Compound	Space group	System	Theory	Remark	Result	lab value
Mg3Hg2Se5	I-4m2	-	the study of doping limits (r²SCAN+rVV10, against HSE06's band edges)	-	n-type Fermi-level pinning position below the conduction band edge -0.22 eV; p-type Fermi-level pinning energy above the valence-band maximum 0.15 eV	-
2H-CuAlO2	-	-	HSE06	-	calculated smallest direct gap 3.93 eV	-
schiavinatoite (NbBO4)	-	(101) facet	the study of adsorption in HSE06 (starting from r²SCAN's structures)	-	E_ads of OH (HSE06) 2.36 eV	-
Ca4Zr3V8TcO32	No. 42	-	r2SCAN	-	atomic volume 13 Å3/atom	-
Pd4AgAl	No. 12	-	r2SCAN	-	formation enthalpy -0.4 eV atom⁻¹	-
Cd2Nb2O7	Fd-3m	-	HSE06	-	calculated VBM–CBM gap 3.6 eV	-
MgSi24O48	No. 1	spin polarization neglected	r2SCAN	-	atomic volume 13 Å3/atom	-
AgCd8Sb15	No. 5	-	HSE06	-	calculated VBM–CBM gap 0.4 eV	-
RhGe63	P-43m	-	r2SCAN	-	modulus of rigidity (G) 48 GPa; Young's modulus (Y) 117 GPa	-
Zr4NbC4	No. 87	-	PBEsol	-	formation enthalpy -0.8 eV atom⁻¹	-
CaBiMg28Cr2O32	C2/m	-	r²SCAN+U	-	formation enthalpy -2.8 eV atom⁻¹	-
V2TeO6	No. 136	-	HSE06	-	maximum local magnetic moment 1.52 μB; μ_0M 0.00 T; energetic preference for ferromagnetism over the lowest-lying alternative ordering -36 meV per magnetic atom	-
SnIrO4	No. 14	(11-1) facet	r2SCAN	-	E_surf 1.5 J/m^2	-
Tl2Zr(BO3)2	No. 166	-	HSE06	-	calculated smallest direct gap 4.78 eV; bandgap calculated with spin–orbit coupling (SOC) 4.52 eV	-
CaGd4O7	No. 12	-	HSE06	-	calculated VBM–CBM gap 4.1 eV	-
ordered Hf2.5Zr2.5Ga3	No. 38	(131) facet	r2SCAN	-	E_surf 2.0 J/m^2	-
β-Sr2SiO4	No. 14	(001) facet, atoms: as cut	r²SCAN+rVV10	-	ionisation potential from a semi-local functional 4.10 eV; EA (semi-local DFT) -1.33 eV	-
Mn5Co3	No. 123	-	r2SCAN	-	magnetization M 1.7 μB per atom	-
Hf5Sn3	P63/mcm	-	r2SCAN	-	theoretical density 11.87 g cm⁻³; E_hull (compound itself excluded from the hull) -24 meV atom⁻¹; E_coh per atom 5.63 eV atom⁻¹; density of states at the Fermi level 0.45 per eV per atom	-
Mg5Au4Ge	No. 123	-	r2SCAN	-	B_0 83 GPa	-
Ge4As2Te7	No. 166	-	r²SCAN+D4	-	exfoliation energy (E_exf) 16.9 meV/Å²	-
FeGa	No. 166	(10-10) facet	r2SCAN	-	E_surf 1.6 J/m^2	-
inverse Heusler Fe2CoSi	No. 216	-	PBEsol	-	maximum local magnetic moment 2.59 μB; μ_0M 1.34 T; abs(P(E_F)) 62 %; energetic preference for ferromagnetism over the lowest-lying alternative ordering 120 meV per magnetic atom	saturation moment per atom 1.248 μB (inverse Heusler Xa (Hg2CuTi type))
Pt3Si	C2/m	(110) surface	r2SCAN	on (110), O next to Si, H to Pt	r²SCAN barrier height ΔE‡ for dissociating adsorbed H2O 0.58 eV; dissociative adsorption barrier of gas-phase H2O (r2SCAN) 0.12 eV; H2O dissociated-state energy with the fragments next to each other (r2SCAN meta-GGA) -0.93 eV; r²SCAN transition state energy for dissociative chemisorption of H2O 0.115 eV	-